Calculated properties

| crystal | symmetry | case | lab value | functional | result |
|---|---|---|---|---|---|
| RhPd | P-6m2 | same cell size and shape as PtPd | - | TM | average DOS within approximately ±0.2 eV of the Fermi level 1.726 states/eV per atom; Fermi velocity averaged over the Fermi surface 2.936 10⁵ m/s; electron spin polarization in an energy window around E_F -15.23 %; largest atomic spin magnetic moment 0.719 μB |
| WC-type HfS | P-6m2 | +2.4% biaxial strain in the (11-20) plane | - | MS2 | average DOS within approximately ±0.2 eV of the Fermi level 0.049 states/eV per atom; energy difference ΔE with respect to the unstrained lattice 17.49 meV/atom; mean biaxial stress (tension positive) 7.232 GPa |
| iron monoboride (FeB) | Cmcm | (001) biaxial strain, ε = -1.2% | unstrained FeB (Pnma): ordered moment = 1.1 μB (for Fe, 4 K, magnetisation) | mBEEF | average DOS within approximately ±0.2 eV of the Fermi level 0.507 states/eV per atom; Fermi velocity averaged over the Fermi surface 3.769 10⁵ m/s; electron spin polarization in an energy window around E_F -49.06 %; largest atomic spin magnetic moment 1.882 μB; energy difference ΔE with respect to the unstrained lattice 3.895 meV/atom; mean biaxial stress (tension positive) -6.613 GPa |
| Nb4Ru | I4/m | - | - | WC | average DOS within approximately ±0.2 eV of the Fermi level 0.682 states/eV per atom |
| Ir3Au | R-3m | - | - | MVS | average DOS within approximately ±0.2 eV of the Fermi level 0.781 states/eV per atom; Fermi velocity averaged over the Fermi surface 5.941 10⁵ m/s |
| CrB-type YSi | Cmcm | -1.6% uniaxial strain along [100] | - | PBEsol | average DOS within approximately ±0.2 eV of the Fermi level 0.555 states/eV per atom; Fermi velocity averaged over the Fermi surface 4.194 10⁵ m/s; energy difference ΔE with respect to the unstrained lattice 2.499 meV/atom; σ (uniaxial, tension positive) -2.285 GPa |
| BaAgO2 | P4/mmm | - | - | OFR2 | average DOS within approximately ±0.2 eV of the Fermi level 0.158 states/eV per atom; Fermi velocity averaged over the Fermi surface 8.276 10⁵ m/s |
| Nb2MoSi6 | C222 | - | - | r2SCAN | average DOS within approximately ±0.2 eV of the Fermi level 0.301 states/eV per atom; polycrystalline shear modulus in the Voigt-Reuss-Hill approximation 157.1 GPa; Hill-averaged Young's modulus 371.4 GPa; Poisson's ratio (Voigt–Reuss–Hill average) 0.182; polycrystalline longitudinal sound velocity 8.292 km/s; transverse acoustic velocity v_T in polycrystalline form 5.168 km/s |
| ZnCu7 | Fm-3m | - | - | vdW-DF-cx | average DOS within approximately ±0.2 eV of the Fermi level 0.300 states/eV per atom |
| IrCd2 | Fm-3m | same cell size and shape as IrIn2 | - | N12 | average DOS within approximately ±0.2 eV of the Fermi level 0.431 states/eV per atom; Fermi velocity averaged over the Fermi surface 5.976 10⁵ m/s |
| VGeSi | I4mm | - | - | LDA | average DOS within approximately ±0.2 eV of the Fermi level 0.411 states/eV per atom; Fermi velocity averaged over the Fermi surface 4.910 10⁵ m/s; polycrystalline shear modulus in the Voigt-Reuss-Hill approximation 130.7 GPa; Hill-averaged Young's modulus 313.2 GPa; stiffness matrix element C11 261.1 GPa; stiffness matrix element C12 153.6 GPa |
| PtAl7 | P-1 | - | - | HISS | average DOS within approximately ±0.2 eV of the Fermi level 0.268 states/eV per atom |
| Sc2ZrGa | P4/mmm | - | - | HSEsol | average DOS within approximately ±0.2 eV of the Fermi level 0.633 states/eV per atom; Fermi velocity averaged over the Fermi surface 3.886 10⁵ m/s; polycrystalline shear modulus in the Voigt-Reuss-Hill approximation 55.87 GPa; Hill-averaged Young's modulus 137.5 GPa; stiffness matrix element C11 152.7 GPa; stiffness matrix element C12 33.57 GPa |
| NiAs-type IrSn | - | (11-20) biaxial strain, ε = +1% | - | optB88-vdW | average DOS within approximately ±0.2 eV of the Fermi level 0.392 states/eV per atom; Fermi velocity averaged over the Fermi surface 7.720 10⁵ m/s; energy difference ΔE with respect to the unstrained lattice 2.225 meV/atom; mean biaxial stress (tension positive) 1.799 GPa |
| LaRuRh2B | P4/mmm | - | - | HSE06 | average DOS within approximately ±0.2 eV of the Fermi level 0.500 states/eV per atom |
| L12 Pt3In | - | - | - | WC | average DOS within approximately ±0.2 eV of the Fermi level 0.771 states/eV per atom; Fermi velocity averaged over the Fermi surface 3.885 10⁵ m/s |
| WRu3 | P63/mmc | - | - | HISS | average DOS within approximately ±0.2 eV of the Fermi level 0.834 states/eV per atom |
| Ga4NAs2P | R3m | - | - | HSE06 | average DOS within approximately ±0.2 eV of the Fermi level 0.039 states/eV per atom |
| HfV4W | F-43m | - | - | PBEsol | average DOS within approximately ±0.2 eV of the Fermi level 1.534 states/eV per atom; polycrystalline shear modulus in the Voigt-Reuss-Hill approximation 33.82 GPa; Hill-averaged Young's modulus 96.13 GPa; stiffness matrix element C11 249.2 GPa; stiffness matrix element C12 180.0 GPa; stiffness matrix element C44 33.32 GPa |
| Ti2Se | P6_3/mmc | - | - | revTPSS | average DOS within approximately ±0.2 eV of the Fermi level 0.584 states/eV per atom |
| Pt6AgSb | Fm-3m | same cell size and shape as Pt6CuSb | - | r2SCAN+D3(BJ) | average DOS within approximately ±0.2 eV of the Fermi level 0.645 states/eV per atom |
| TiTaGe2 | Pmmm | - | - | PBEsol+SOC | average DOS within approximately ±0.2 eV of the Fermi level 0.557 states/eV per atom; Fermi velocity averaged over the Fermi surface 4.939 10⁵ m/s |
| Pt2CuLi | Pmmm | - | - | r2SCAN+SOC | average DOS within approximately ±0.2 eV of the Fermi level 0.657 states/eV per atom; Fermi velocity averaged over the Fermi surface 4.268 10⁵ m/s |
| nickel trialuminide (NiAl3) | C2/m | uniaxial strain ∥ [100]: +1% | - | LDA | average DOS within approximately ±0.2 eV of the Fermi level 0.467 states/eV per atom; Fermi velocity averaged over the Fermi surface 6.802 10⁵ m/s |
| HfSb2 | P4/nmm | +6.75% shear strain between [110] and [001] | - | WC | average DOS within approximately ±0.2 eV of the Fermi level 0.332 states/eV per atom |
| NbRuB | P-62m | - | - | WC | average DOS within approximately ±0.2 eV of the Fermi level 0.630 states/eV per atom |
| HfZrSe2Te2 | P-3m1 | +1% biaxial strain in the (0001) plane, other dimensions held | - | HSE12 | average DOS within approximately ±0.2 eV of the Fermi level 0.124 states/eV per atom |
| cubic Pt3Al | - | (110) biaxial strain, ε = -0.8% | - | r2SCAN | average DOS within approximately ±0.2 eV of the Fermi level 0.640 states/eV per atom; Fermi velocity averaged over the Fermi surface 4.057 10⁵ m/s; energy difference ΔE with respect to the unstrained lattice 2.499 meV/atom; mean biaxial stress (tension positive) -3.424 GPa |
| Nb3Co | Pm-3n | same cell size and shape as Nb3Rh | - | PBEsol | average DOS within approximately ±0.2 eV of the Fermi level 0.910 states/eV per atom; largest atomic spin magnetic moment 0.000 μB |
| WRuCoNi | Pmmm | - | - | LDA | average DOS within approximately ±0.2 eV of the Fermi level 0.833 states/eV per atom; Fermi velocity averaged over the Fermi surface 2.532 10⁵ m/s; electron spin polarization in an energy window around E_F -19.04 %; largest atomic spin magnetic moment 0.421 μB |
| TiMo2 | Cmmm | - | - | BEEF-vdW | average DOS within approximately ±0.2 eV of the Fermi level 1.180 states/eV per atom |
| Ta3S2 | I4/mmm | - | - | r2SCAN+rVV10 | average DOS within approximately ±0.2 eV of the Fermi level 0.419 states/eV per atom |